Simulation summary

Compound  Space group  observed  Theory  Computed largest energy gap near the Fermi level [eV]  Computed energy of the lowest unoccupied state relative to the highest occupied state [eV]  Largest local spin magnetic moment μ_spin [μ_B]
CsMnF₄  P4/n, no. 85  ordered moment 4 μB (for Mn, 2.2 K, neutron powder diffraction)  HISS  5.106  5.106  3.462